Simulation summary

compound & space group & system & experiment & method & remark & result \\
\hline
PbFe2TiO6 & R3, no. 146 & +1% biaxial strain in the (0001) plane, other dimensions held & - & SevenNet-l3i5 (machine-learned potential) & - & E_strained − E_unstrained 2.627 meV per atom; average in-plane stress (tensile positive) 3.482 GPa \\
Li2Ga & Cmcm, no. 63 & +1.5% biaxial strain in the (010) plane, other dimensions held & - & r2SCAN & - & theoretical E_g 0.0 eV \\
CuAsF4 & Cmmm, no. 65 & at 8 GPa & - & optB88-vdW & - & largest local spin magnetic moment μ_spin 0.161 μB \\
AsNbSe4 & - & freestanding sheet & - & PBEsol & doubtful & E_vac − E_F 5.3 eV \\
Ti3Co3Ge2Si & P-6, no. 174 & +1% biaxial strain in the (0001) plane & - & PBEsol & - & strain perpendicular to the (0001) plane -1.004 % \\
Cu2OS & R-3m, no. 166 & - & - & PET-OMat-S (machine-learned potential) & - & isotropic shear modulus μ (Hill approximation) 42.20 GPa; E_Hill 114.4 GPa; Poisson's ratio ν_H in the Hill approximation 0.355; speed of sound (longitudinal, polycrystalline) 5.515 km s⁻¹; aggregate shear-wave velocity V_S 2.613 km s⁻¹; Debye temperature (elastic) 384.8 K \\
Al4N3P & P3m1, no. 156 & - & - & LDA & - & formation energy -1.3 eV per atom \\
ZnI2 & P4_2/nmc, no. 137 & - & - & r2SCAN+D4 & doubtful & orientationally averaged effective hole mass (harmonic average) 0.721 m₀ \\
Ba2CoWO6 & Fm-3m & +0.75% biaxial strain in the (001) plane & Ba2CoWO6 (Fm-3m): ordered moment = 2 μB (for Co, at 2 K, by neutron diffraction, on a powder) & PBE & - & D(E) averaged from about 0.2 eV below to about 0.2 eV above E_F 0.460 states/eV per atom; DOS spin polarization near E_F -99.99 %; largest local spin magnetic moment μ_spin 2.568 μB \\
NiCu2Zn & P4/mmm & +1.6% uniaxial strain along [110] & - & optB88-vdW & - & D(E) averaged from about 0.2 eV below to about 0.2 eV above E_F 0.279 states/eV per atom; Fermi velocity averaged over the Fermi surface 6.502 10⁵ m/s \\
AuCu3-type LaPb3 & - & - & volume = 29.52 Å³/atom (diffraction) & rev-vdW-DF2 & - & V/N 31 Å³ per atom \\
CuAu-ordered Ga2AsP & P-4m2, no. 115 & on the lattice of Al2AsP & - & PBE & without LO-TO splitting & highest-frequency Γ mode without LO–TO splitting 334 cm^-1 \\
CoV2Se4 & C2/m & - & - & r2SCAN & - & unit cell dimension a 12.73 Å; cell length b 3.387 Å; c 6.103 Å; density 6.729 g cm⁻³; mean nearest-neighbour distance 2.415 Å; conventional unit cell angle β 116.6 ° \\
RbCuTiN2 & P-4m2, no. 115 & -0.75% uniaxial strain along [001] & - & PBEsol & - & V/N 16 Å³ per atom \\
MgZnSe2 & Cm, no. 8 & - & - & PBEsol & - & formation energy -0.9 eV per atom \\
Sn2PbSi & Pmm2, no. 25 & - & - & LDA (VWN) & doubtful & D(E) averaged from about 0.2 eV below to about 0.2 eV above E_F 0.148 states/eV per atom \\